Simulation summary

Calculations on Mg6ZnCd3O10 (space group Pm) with SevenNet-0 (machine-learned potential) yield a cell volume per atom of 11 Å3/atom.

Calculations on Al$_{6}$SbP$_{2}$As$_{3}$ (space group P31m, trigonal) with HSE06@PBE yield a calculated band-gap energy of 2.3 eV.

With PBE+D3(BJ), we obtain for GaCu$_{2}$BS$_{4}$(100) surface (space group I-4, tetragonal) (10.2 Å film) an E$_{vac}$ − E$_{VBM}$ of 5.4 eV.

With r²SCAN+D4, we obtain for a freestanding sheet of Sb$_{2}$SeTe$_{2}$ (space group R3m, rhombohedral) (1 layer) (remark: doubtful: it includes the strain energy of another functional's geometry) a formation enthalpy of -0.1 eV/atom.

With DFT (PBE), we obtain for a sheet of Si2AsP (remark: doubtful) an E$_{vac}$ − E$_{VBM}$ of 5.6 eV.

With revPBE, we obtain for a neutral Be vacancy in KBBF (KBe2BO3F2) (space group R32) (36-atom cell, from the pure elements) (remark: doubtful: it includes the strain energy of another functional's geometry) an E$_{form}$ of 9.7 eV.

Calculations on a substitutional Bi impurity at the Si site (site 2 of 2) in alpha-trisilicon tetranitride (space group P31c, trigonal) (1 in 12) with DFT (PBE) yield a calculated largest energy gap near the Fermi level of 2.010 eV and a calculated E$_{LUMO}$ − E$_{HOMO}$ of 0.000 eV. As measured, undoped Si3N4 (P31c) has an optical gap of 5.6 eV (powder, diffuse reflectance edge).

Calculations on CoRuSi$_{2}$(110) surface (space group P4/mmm, tetragonal) (8.1 Å film) with WC (remark: doubtful: it includes the strain energy of another functional's geometry) yield a surface energy σ of 1.3 J m⁻².

With DFT (LDA), we obtain for CoVSi(110) surface (space group F-43m, cubic) (9.6 Å film) (remark: doubtful: it includes the strain energy of another functional's geometry) a surface energy σ of 3.2 J m⁻².

Calculations on rutile titanium(IV) oxide(001) surface (8.8 Å film) with DFT (r2SCAN) yield a surface energy σ of 1.3 J m⁻². In experiments on TiO2 (rutile, P42/mnm), the mean surface energy is 2.2 J/m² (anhydrous surface).

With DFT (r2SCAN), we obtain for SnGeSi$_{14}$ (space group Cm, monoclinic) a mean separation ⟨d⟩ between germanium and its 4 closest neighbors of 2.405 angstrom and a mean separation ⟨d⟩ between tin and its 4 closest neighbors of 2.525 angstrom.

Calculations on α-elemental thallium(11-20) surface (6.9 Å film) with DFT (PBEsol) yield an average distance from each atom to its closest neighbor of 3.198 angstrom, a vertical distance between the film's topmost and bottommost nuclei of 4.631 angstrom and a minimum distance between any two atoms of 3.180 angstrom.